Computed values

trigonal GaB2P2Sb (P3m1, #156), under an applied pressure of 10 GPa by HSE -> calculated Eg (direct) 1.395 eV
tetragonal AgCuIn4 (P4/mmm, #123) by DFT-LDA (remark: without LO-TO splitting) -> maximum zone-center phonon frequency (no LO-TO splitting) 173 cm^-1
dolomite-type BaB2TiO6 (R-3) by r²SCAN -> ΔHf -3.05 eV per atom
trigonal CdSiTeO6 (P312, #149) by AM05 -> calculated Eg (direct) 2.984 eV
monoclinic SnPbGe3Si3 (Pm, #6) by HISS -> calculated electronic band gap 0.53 eV
cubic FrAsN2 (Fd-3m, #227) by PET-MAD-S 1.6 (machine-learned potential) -> compression modulus 112 GPa
monoclinic ordered In0.75Al0.25Sb (Pm, #6) by HISS -> calculated electronic band gap 1.16 eV
CuAuSn (I4/mmm), +4.5% uniaxial strain along [110] by MACE-MPA-0 (machine-learned potential) -> atomic volume 19.1 Å3/atom
monoclinic La2Ag2O5 (C2/m, #12), under an applied pressure of 2 GPa by r2SCAN+D3(BJ)+SOC -> density of states within about 0.2 eV of the Fermi energy 0.263 states/eV per atom
Cd2SeTe (I-42d), at 0.5 GPa by GGA-PBEsol -> calculated Eg (direct) 0.530 eV
monoclinic Cd2Si2PSbAs2 (C2, #5), +1% uniaxial strain parallel to [010] by HSE -> distance from cadmium to the furthest atom in its first coordination sphere 2.802 angstrom, average transverse strain -0.338 %
B2 PdCu (Pm-3m, #221) by rSCAN -> ΔHf -0.13 eV per atom [observed: formation enthalpy = -25.3 kJ/mol]
ErTeF (P4/nmm) by r²SCAN -> net magnetic moment μ 0.92 μ_B/atom
tetragonal Mg4AuCu (I422, #97) by r2SCAN+SOC -> ΔHf -0.30 eV per atom
ZrRhPdPt (Pmmm) by HSE (remark: without LO-TO splitting) -> maximum zone-center phonon frequency (no LO-TO splitting) 206 cm^-1
monoclinic Mg3ZnSeTe3 (Cm, #8), (100) in-plane biaxial strain of +1.5% by GLLB-SC -> calculated Eg (direct) 2.967 eV
CdBe3S3Se (Pmm2), +1.5% uniaxial strain along [100] by MACE-MPA-0 (machine-learned potential) -> atomic volume 17.9 Å3/atom
orthorhombic CaSnPbTe3 (Imm2, #44) by HSE -> calculated electronic band gap 1.28 eV
Mg2HgZn2Te5 (R3m) by r²SCAN -> atomic volume 32.0 Å3/atom
tetragonal AgAcPH (P4/nmm, #129) by SevenNet-0 (machine-learned potential) (remark: without LO-TO splitting) -> maximum zone-center phonon frequency (no LO-TO splitting) 914 cm^-1
SiSe2 (P-3m1), on the lattice of SiS2 by rVV10 -> minimum optical phonon frequency ω_min at the Γ point (imaginary modes negative) 137.1 cm^-1
tetragonal AgBO2 (I-42d, #122) by rev-vdW-DF2 -> average electron effective mass 0.48 mₑ
trigonal Mo4W5 (P-3m1, #164) by CHGNet 0.3.0 (machine-learned potential) -> atomic volume 16.1 Å3/atom
ZnTe (P6422), +6.75% shear strain between [0001] and [1-100] by bond-order (force field) (remark: doubtful: it relaxed to a cell whose proportions differ from the given one's by over 8%; without LO-TO splitting) -> maximum zone-center phonon frequency (no LO-TO splitting) 253 cm^-1 [observed: unstrained ZnTe (F-43m): highest zone-centre phonon = 176.8 cm⁻¹ (inelastic neutron scattering at room temperature)]
tetragonal Hf2ZrGeO8 (I-4, #82) by HSE -> calculated Eg (direct) 6.305 eV
In2ScAlAs4 (R3m) by PET-OMAD-S (machine-learned potential) -> atomic volume 26.7 Å3/atom
tetragonal HfScIn (P4/nmm, #129) by PET-OMat-S (machine-learned potential) -> ΔHf -0.20 eV per atom
L12 Ti3Al (Pm-3m, #221) by HISS -> atomic volume 16.4 Å3/atom [observed: Ti3Al (P63/mmc): volume = 16.72 Å³/atom (300 K, diffraction)]
hexagonal RaPdO3 (P63mc, #186) by r2SCAN+D3(BJ) -> ε(0) 15.8
hexagonal MgHf4InN2 (P-6m2, #187) by GGA-PBEsol (remark: without LO-TO splitting) -> maximum zone-center phonon frequency (no LO-TO splitting) 543 cm^-1
orthorhombic GaIn4P2As3 (Imm2, #44), (001) in-plane biaxial strain of +3%, no out-of-plane cell relaxation by SevenNet-l3i5+D3(BJ) (machine-learned potential) -> minimum optical phonon frequency ω_min at the Γ point (imaginary modes negative) 46.85 cm^-1
hexagonal CaNi (P63/mmc, #194) by SevenNet-0 (machine-learned potential) -> atomic volume 22.1 Å3/atom